Calculated properties

V₃In (space group Cmcm, No. 63); r²SCAN; net magnetic moment: 0.00 μB per atom
AgFeS₂ (space group Pna2₁, No. 33); r²SCAN; bulk modulus: 66 GPa
Cu₃HgS₈(22-1) slab (space group C2/m, No. 12); r2SCAN+rVV10; surface energy: 0.41 J/m²
B2O2S (space group I41); r²SCAN; calculated band gap: 5.10 eV
LuV2Fe10 (space group Immm); r²SCAN; formation energy: -0.03 eV per atom
Ba₃Ru₂P₄ (space group P2₁, No. 4); r²SCAN; density: 5.19 g/cm³; energy above competing phases: 19 meV/atom; cohesive energy: 4.71 eV/atom; states at Fermi level: 0.19 per eV per atom
Y₅B₂ (space group Cmmm, No. 65); r²SCAN (remark: the magnetic order is undecided); net magnetic moment: 0.40 μB per atom
RuOs₂O₆ (space group Pnnm, No. 58); r²SCAN; formation energy: -1.12 eV per atom
ThZr₃Pt₄ (space group Pmm2, No. 25); r²SCAN; density: 12.98 g/cm³; energy above competing phases: 48 meV/atom; cohesive energy: 6.90 eV/atom; states at Fermi level: 0.53 per eV per atom
Hf₄MnCo₃ (space group Im-3m, No. 229); r2SCAN+rVV10; density: 12.62 g/cm³; energy above competing phases: 40 meV/atom; cohesive energy: 5.96 eV/atom; states at Fermi level: 0.46 per eV per atom
zinc-blende CuI; r²SCAN; density: 5.80 g/cm³; energy above competing phases: 21 meV/atom; cohesive energy: 2.77 eV/atom [measured: density = 5.68 g/cm³ (marshite, cubic, specific gravity), cohesive energy = 125 kcal/mol (thermochemical cycle)]
NiAuB (space group Pmmm); r²SCAN; density: 13.16 g/cm³; energy above competing phases: 81 meV/atom; cohesive energy: 4.84 eV/atom; states at Fermi level: 0.50 per eV per atom
Be₃N₂ (space group P6₃/mmc, No. 194); r2SCAN+rVV10; net magnetic moment: 0.00 μB per atom
delafossite CuGaO2 (space group R-3m); HSE06; calculated band gap: 2.50 eV [measured: band gap = 2.55 eV (powder, optical absorption)]
TiNb₃Se₆ (space group P6₃22, No. 182); r2SCAN+rVV10; volume: 20.5 Å³ per atom
Co₃Pd₉Te₈ (space group C2, No. 5); r²SCAN; formation energy: -0.25 eV per atom